DFT results

AgCuSn (No. 216) by GGA-PBEsol → E_form 0.04 eV/atom
LaZn (No. 221) by DFT-LDA → E_form -0.26 eV/atom [experiment: formation enthalpy = -60 kJ/mol (give or take 0.053, at 298 K, by solution calorimetry in tin)]
8H-SiC, input structure: variant 2 in space group P63mc by PET-OMAD-S (machine-learned potential) → E_form -0.27 eV/atom [experiment: SiC (phase not stated): formation enthalpy = -65.3 kJ/mol, or -0.338 eV/atom (298 K)]
TiAgIn2 (No. 156) by TPSS (remark: doubtful: it includes the strain energy of another functional's geometry) → E_form 0.10 eV/atom
Sb2AlNAs2 (No. 119) by GGA-PBEsol → E_form 0.27 eV/atom
Nb2ZrC (No. 194) by GGA-PBEsol → E_form -0.33 eV/atom
NbCu2Ir (No. 123) by PET-MAD-S 1.6 (machine-learned potential) → E_form -0.06 eV/atom
HfZr2NbN4 (No. 187) by vdW-DF-cx → E_form -1.80 eV/atom
ordered Na0.25Li1.75Se (No. 215) by GGA-PBEsol → E_form -1.20 eV/atom
TiRu2 (No. 140) by GGA-PBEsol → E_form 0.12 eV/atom
Zr2CN (No. 166) by PET-OMat-S (machine-learned potential) → E_form -1.42 eV/atom
RhNiAg2 (No. 123) by MACE-MPA-0 (machine-learned potential) → E_form 0.31 eV/atom
VAlN2 (No. 115) by GGA-PBEsol → E_form -0.97 eV/atom
Ti2CS MAX phase by r²SCAN → E_form -1.47 eV/atom
BeZrSi (No. 194) by DFT-LDA → E_form -0.81 eV/atom
BGaP2 (No. 115) by PET-OMat-S (machine-learned potential) → E_form -0.20 eV/atom